Within r2SCAN meta-GGA, Cs6K6Ge8Ta6Si4O45 (C2, monoclinic) is found to have a G-modulus of 25 GPa and a Young's modulus (Y) of 65 GPa.
Experiment gives CaSiO3 (C2/c) a density of 2.9 g/cm³ (pseudowollastonite). two-layer pseudowollastonite (CaSiO3) (C2/c, monoclinic) was studied in r2SCAN+rVV10, where its ρ equals 2.96 g/cm3, its E_compound − E_competing phases equals 16 meV per atom and its E_coh equals 6.40 eV/atom.
CaInN (P4/nmm) was studied in r2SCAN meta-GGA, where its G-modulus equals 50 GPa and its Young's modulus (Y) equals 123 GPa.
Within the study of doping limits (r2SCAN, against HSE06's band edges), Mg3Cd4S7 (P63, hexagonal) is found to have a p-type doping limit above the VBM of 0.24 eV and an E_CBM − E_pin for n-type doping of -0.48 eV.
The (130) surface of Mn5As4 (Cmc21) was studied in r2SCAN meta-GGA, where its E_surf equals 0.9 J/m2.
MgGa3GeP5 (I-42d) was studied in HSE06 hybrid DFT, where its theoretical min. direct gap equals 2.19 eV and its theoretical fundamental gap including spin–orbit effects equals 2.17 eV.
Ru2B (P-3m1, trigonal) was studied in r2SCAN meta-GGA, where its ρ equals 10.29 g/cm3, its E_compound − E_competing phases equals 335 meV per atom, its E_coh equals 6.16 eV/atom and its total DOS at the Fermi energy equals 1.12 per eV per atom.
Within r2SCAN meta-GGA, CsCl-type OsAl is found to have an average formation energy E_f for a vacancy set of 1.90 eV.
AlGeP (P3m1) was studied in r2SCAN meta-GGA, where its E_form of the lowest-energy stoichiometric antisite pair equals 1.22 eV.
Within r2SCANh, Sr7Ag7CuCd(AsO4)8 (Cm) is found to have a formation energy per atom of -1.7 eV/atom.
Within r2SCAN+rVV10, NaLiSiB3 (R-3m, rhombohedral) is found to have a V/N of 14 Å³ per atom.
In experiments on RhGa (Pm-3m), the formation enthalpy is -146 kJ/mol (give or take 0.024, by direct synthesis calorimetry). Within r2SCAN meta-GGA, B2 RhGa is found to have a formation energy per atom of -0.7 eV/atom.